Computed values

## Zr2Pt2GaSb (space group Fdd2), As substituting for Sb, 1 in 4
B3PW91 results
calculated largest E_g near the Fermi energy: 1.871 eV
calculated E_LUMO − E_HOMO: 1.871 eV

## YSc2N3 (space group Cmcm), P substituting for N (next to 2 Sc and 3 Y), 1 in 18
RS-DDH results
calculated largest E_g near the Fermi energy: 1.924 eV
calculated E_LUMO − E_HOMO: 1.924 eV

## CuGaHg2Se4 (space group I-42m, #121), V_Cu (q = 0) center, cell size N_atoms = 32
HSE06 hybrid DFT results
calculated largest E_g near the Fermi energy: 0.661 eV
calculated E_LUMO − E_HOMO: 0.000 eV

## weberite-type Ag2F7InMg, Al_In center, 1 out of 4
HSE06 hybrid DFT results
calculated largest E_g near the Fermi energy: 3.439 eV
calculated E_LUMO − E_HOMO: 3.439 eV

## AsIn3Te4Zn (space group P1, #1)
WC results
calculated largest E_g near the Fermi energy: 0.643 eV
calculated E_LUMO − E_HOMO: 0.643 eV

## Mo2NbReS8 (space group Imm2, #44), V_S (q = 0) center (site 4 of 4), cell size N_atoms = 24
HSE06+D3(BJ) results
calculated largest E_g near the Fermi energy: 0.811 eV
calculated E_LUMO − E_HOMO: 0.811 eV

## Rb4HCl2Br (space group P2/m), neutral Cl vacancy (site 1 of 2), 32-atom cell
HSE06 hybrid DFT results
remark: doubtful: a hybrid seldom loses a moment, so this one has probably kept a false state from its start
calculated largest E_g near the Fermi energy: 3.022 eV
calculated E_LUMO − E_HOMO: 0.000 eV
total magnetic moment per cell: 0.000 μB
highest spin magnetic moment among all atomic sites: 0.000 μB

## AlAs2B (space group P1, #1)
TASK results
calculated largest E_g near the Fermi energy: 1.409 eV
calculated E_LUMO − E_HOMO: 1.409 eV

## Ga2Al5Sb7 (space group R3m)
HSE06 hybrid DFT results
calculated largest E_g near the Fermi energy: 1.306 eV
calculated E_LUMO − E_HOMO: 1.306 eV

## Bi2Br2MgMnS4 (space group C2/m, #12), As_S center (4-fold site), 1 out of 12
HSE06 hybrid DFT results
remark: not the ground state
calculated largest E_g near the Fermi energy: 1.017 eV
calculated E_LUMO − E_HOMO: 0.674 eV
total magnetic moment per cell: 14 μB
highest spin magnetic moment among all atomic sites: 4.510 μB

## Ga2O3 (space group R3m, #160), Sn_Ga center (5-fold site), 1 out of 14
r2SCAN meta-GGA results
calculated largest E_g near the Fermi energy: 2.081 eV
calculated E_LUMO − E_HOMO: 0.000 eV
observed: undoped Ga2O3 (β): band gap 4.6 eV (bulk sample, REELS)

## CdMg2Te4Zn (space group Pmm2, #25), Zn_Te (q = 0) center (next to 2 Cd and 2 Mg), cell size N_atoms = 32
HSE06 hybrid DFT results
calculated largest E_g near the Fermi energy: 1.402 eV
calculated E_LUMO − E_HOMO: 1.402 eV

## K2CdO2 (space group Pbcn), Sr substituting for K, 1 in 16
r2SCAN meta-GGA results
calculated largest E_g near the Fermi energy: 1.702 eV
calculated E_LUMO − E_HOMO: 0.000 eV

## thortveitite-type Ge2In2O7, Y_In center, 1 out of 6
evGW0@r2SCAN results
calculated largest E_g near the Fermi energy: 4.415 eV
calculated E_LUMO − E_HOMO: 4.415 eV
observed: undoped Ge2In2O7 (C2/m): band gap 4.43 eV

## Ge4Si5Sn (space group Cm, #8), Sn_Ge (q = 0) center (next to 2 Ge, 1 Si and 1 Sn), cell size N_atoms = 30
HSE06 hybrid DFT results
calculated largest E_g near the Fermi energy: 0.751 eV
calculated E_LUMO − E_HOMO: 0.751 eV

## scheelite-type CaMoO4 (space group I41/a, #88)
HSE06 hybrid DFT results
calculated largest E_g near the Fermi energy: 4.860 eV
calculated E_LUMO − E_HOMO: 4.860 eV
observed: band gap 4.76 eV (single crystal, optical absorption edge)

## MgMoO4 (space group C2/c, #15), S_O center (2-fold site), 1 out of 24
DSH results
calculated largest E_g near the Fermi energy: 4.580 eV
calculated E_LUMO − E_HOMO: 4.580 eV
observed: undoped MgMoO4 (C2/m): band gap 4.97 eV (single crystal, optical absorption edge)

## RbS5Tl (space group Cm, #8), Te_S center (site 3 of 3), 1 out of 20
HISS results
calculated largest E_g near the Fermi energy: 2.695 eV
calculated E_LUMO − E_HOMO: 2.695 eV

## Mg3Cd2Zn2O7 (space group Cm)
r2SCAN meta-GGA results
calculated largest E_g near the Fermi energy: 1.262 eV
calculated E_LUMO − E_HOMO: 1.262 eV

## AlF6NaTl2 (space group Fm-3m, #225), Tl_Al (q = 0) center, cell size N_atoms = 40
HSE06 hybrid DFT results
calculated largest E_g near the Fermi energy: 4.665 eV
calculated E_LUMO − E_HOMO: 4.665 eV

## chalcopyrite CuInTe2
r2SCAN+SOC results
calculated largest E_g near the Fermi energy: 0.252 eV
calculated E_LUMO − E_HOMO: 0.252 eV
observed: band gap 0.95 eV (chalcopyrite, 298 K)

## GaS (space group R-3m, #166), Rh_Ga center, 1 out of 14
B3LYP results
calculated largest E_g near the Fermi energy: 1.764 eV
calculated E_LUMO − E_HOMO: 1.764 eV
total magnetic moment per cell: 2 μB
highest spin magnetic moment among all atomic sites: 1.114 μB
observed: GaS (3-layer polytype, R-3m): band gap 2.55 eV (film, room-temperature photoluminescence)

## AgAuS2 (space group C2/m, #12), Ag_i (q = 0) center, cell size N_atoms = 36
HSE06 hybrid DFT results
calculated largest E_g near the Fermi energy: 0.486 eV
calculated E_LUMO − E_HOMO: 0.000 eV

## FeRbSe2 (space group C2/c, #15)
HSE06 hybrid DFT results
calculated largest E_g near the Fermi energy: 2.113 eV
calculated E_LUMO − E_HOMO: 2.113 eV
highest spin magnetic moment among all atomic sites: 3.695 μB
observed: ordered moment 2.66 μB (for Fe, moment perpendicular to chain)

## Bi2Br9Cs3 perovskite
HSE06 hybrid DFT results
calculated largest E_g near the Fermi energy: 3.245 eV
calculated E_LUMO − E_HOMO: 3.245 eV
observed: optical gap 2.58 eV (layered vacancy-ordered triple perovskite, powder, 300 K, diffuse reflectance)

## BeSe (space group P4/nmm), Sb substituting for Se, 1 in 16
HSE06+D3(BJ) results
remark: doubtful: a hybrid seldom loses a moment, so this one has probably kept a false state from its start
calculated largest E_g near the Fermi energy: 2.618 eV
calculated E_LUMO − E_HOMO: 0.000 eV
total magnetic moment per cell: 0.000 μB
highest spin magnetic moment among all atomic sites: 0.000 μB
observed: undoped BeSe (F-43m): band gap 4.2 eV

## Bi2O12S3 (space group C2/c, #15), Se_S center (site 1 of 2), 1 out of 6
HSE06 hybrid DFT results
calculated largest E_g near the Fermi energy: 5.675 eV
calculated E_LUMO − E_HOMO: 5.675 eV

## K3CuC4N4 (space group R3c), B substituting for C (2-fold site), 1 in 8
evGW0@r2SCAN results
calculated largest E_g near the Fermi energy: 3.479 eV
calculated E_LUMO − E_HOMO: 3.352 eV

## CdI4Pb (space group C2/m, #12), In_Cd center, 1 out of 6
HSE06+D3(BJ) results
remark: doubtful: the cell isn't fully relaxed
calculated largest E_g near the Fermi energy: 0.986 eV
calculated E_LUMO − E_HOMO: 0.000 eV
total magnetic moment per cell: 0.503 μB
highest spin magnetic moment among all atomic sites: 0.184 μB

## Cl6LiLuRb2 (space group Fm-3m, #225)
HSE06 hybrid DFT results
calculated largest E_g near the Fermi energy: 6.763 eV
calculated E_LUMO − E_HOMO: 6.763 eV

## Sr2Ta2O7 (space group C2/m)
DFT (PBEsol) results
calculated largest E_g near the Fermi energy: 4.503 eV
calculated E_LUMO − E_HOMO: 4.503 eV
observed: Sr2Ta2O7 (Cmcm): band gap 4.6 eV (powder)

## Hg2S3Zn (space group C2, #5), Cd_Hg center, 1 out of 8
DD-RSH-CAM results
calculated largest E_g near the Fermi energy: 2.601 eV
calculated E_LUMO − E_HOMO: 2.601 eV